With rev-vdW-DF2, we obtain for Nb2SSeTe2 in P3m1, no. 156 (P3m1 order with 4% unlike pairs) a cell volume per atom of 23.7 Å3/atom.
Calculations on Zr6FeAl2 in P-62m, no. 189 with GGA-PBEsol yield a cell volume per atom of 19.5 Å3/atom. As measured, it has a volume of 20.29 Å³/atom (diffraction).
Calculations on ZnPb2Sn2Te5 in R3m, no. 160 with r²SCAN (remark: doubtful: this method may have relaxed the cell to another structure than the given one) yield a cell volume per atom of 33.0 Å3/atom.
With rVV10, we obtain for C2F6Hg2O6S2 in P-1, no. 2 a cell volume per atom of 14.6 Å3/atom. Experimentally, it has a volume of 15.53 Å³/atom (diffraction).
Calculations on Cs4MgCdSn2 in C2/m, no. 12 (C2/m order with 100% unlike pairs) with GGA-PBEsol yield a cell volume per atom of 44.7 Å3/atom.
Calculations on Hf2Ti2Cd2AlGa in Pmm2, no. 25 with r²SCAN yield a cell volume per atom of 18.3 Å3/atom.
Calculations on C12H4F4I2O2 in P-1, no. 2 with PET-MAD-S 1.6+D3(BJ) (machine-learned potential) yield a cell volume per atom of 13.9 Å3/atom. As measured, C12H4F4I2O2 (P-1) has a volume of 14.75 Å³/atom (296 K, diffraction).
Calculations on FePt5 in C2/m, no. 12 (-2% biaxial strain in the (100) plane) with PET-OMat-S (machine-learned potential) yield a cell volume per atom of 14.7 Å3/atom.
Calculations on Ti5Fe in Cmmm, no. 65 with PET-OMat-S (machine-learned potential) yield a cell volume per atom of 15.8 Å3/atom.
Calculations on LiYI4 in P-1 with PET-OMat-S+D3(BJ) (machine-learned potential) yield a cell volume per atom of 35.8 Å3/atom.
Calculations on CaNiBr6 in R-3 with DFT-LDA yield a cell volume per atom of 24.9 Å3/atom.
Calculations on HfZrTaSe6 in P3m1, no. 156 with r2SCAN+D3(BJ) yield a cell volume per atom of 24.1 Å3/atom.